Calculated properties

crystal, symmetry, case, experiment, functional, remark, computed band gap [eV]
tetragonal MnIr3, "I4/mmm, no. 139", magnetic ordering: UUD, -, HISS, -, 0.00
Sn3PbTe4, Pm-3m, at 6 GPa, -, MS1, -, 0.00
Ti2CdI4, C2/m, +1.6% biaxial strain in the (001) plane, -, SOGGA, -, 0.00
CuAu-ordered Ga2PAs, -, -, "Ga2PAs (alloy, F-43m): band gap 2.0 eV (300 K)", GW (G₀W₀@PBEsol), -, 1.65
trigonal HfSn2O6, "P-31m, no. 162", -, -, r²SCAN-L, -, 3.15
orthorhombic V2NiAl2B2, "Cmmm, no. 65", -, -, OFR2, -, 0.00
β-mercuric sulfide, "F-43m, no. 216", -, "HgS (F-43m): optical gap 0.54 eV (film, absorption edge from transmission and reflection)", B3LYP, "doubtful: the run may have ended in a false, metastable or unconverged electronic or spin state", 0.00
rhombohedral MgPb3S3Se, "R3m, no. 160", -, -, HSE06 hybrid DFT, -, 0.72
Hf3Ti3CoSb2, P-62m, on the lattice of Hf3Zr3CoSb2, -, DFT (PBEsol), -, 0.00
cubic RhPt3, "Pm-3m, no. 221", -, -, LAK, -, 0.00
orthorhombic Cs2ZnClI3, "Immm, no. 71", in the unit cell of Cs2CdClI3, -, r²SCAN0, -, 3.76
orthorhombic MgTiAg4, "Cmmm, no. 65", "ε_[100] = -0.75%, uniaxial", -, HSE06 hybrid DFT, -, 0.00
rhombohedral CaLi4Sb2, "R-3m, no. 166", -, -, LMBJ, -, 1.25
trigonal CsGeBiI6, "P312, no. 149", -, -, HSE06 hybrid DFT, -, 3.11
UFe5Si3, P4/mmm, -, -, PBEsol+SOC, doubtful, 0.00
α-SnSe, Pnma, -0.75% uniaxial strain along [001], unstrained SnSe (Pnma): band gap 0.9 eV (indirect), rev-vdW-DF2, -, 0.52
orthorhombic Zr2N2O, "Cmc21, no. 36", in the unit cell of Ti2N2O, -, RS-DDH, -, 1.63
cubic YDS, "Fd-3m, no. 227", "+1% [110] uniaxial strain, lateral dimensions fixed", -, DFT (PBEsol), -, 4.89
Zr2PtS6, P-3m1, -, -, r²SCAN+rVV10, -, 0.81
orthorhombic lead metasilicate, "Pmmn, no. 59", -, -, DFT-LDA, -, 3.11
monoclinic KrF3, "P21/c, no. 14", at a pressure of 1.5 GPa, -, HSE06+D3(BJ), -, 4.85
cubic CsLi3Ta4S12, "Im-3, no. 204", -, -, TPSSh, -, 0.59
Gd2MoO2, I4/mmm, -, -, HSE06 hybrid DFT, -, 0.00
tetragonal Hf5Mn4Cu, "P4/mmm, no. 123", "ε_[110] = -2.4%, uniaxial", -, HSEsol, -, 0.00
orthorhombic Nb2VNi, "Ama2, no. 40", "ε_[010] = -0.8%, uniaxial", -, HSEsol+SOC, -, 0.00
triclinic C7H5NS5, "P-1, no. 2", "ε_[100] = -1%, uniaxial", -, HISS, -, 1.94
inverse perovskite Sr3GeO, "Pnma, no. 62", "ε_[010] = -2.4%, uniaxial", -, HSE06 hybrid DFT, "doubtful: the k-mesh, or the interpolation on it, may be too coarse", 0.82
orthorhombic BSF, "Amm2, no. 38", -, -, AK13, -, 3.74
ScTiNO2, Imma, -, -, PBEsol0, -, 1.53
Mn, Im-3m, at 10 GPa, "Mn (phase not stated) at ambient pressure: band gap 0 eV (a metal, no gap)", r2SCAN meta-GGA, -, 0.00
rhombohedral Rh2RuAl4, "R3m, no. 160", -1% isotropic strain within the (0001) plane, -, MVS, -, 0.00
tetradymite-type Sb2SeTe2, R-3m, -, "band gap 0.34 eV (296 K, optical transmission)", HSE06+D3(BJ), -, 0.30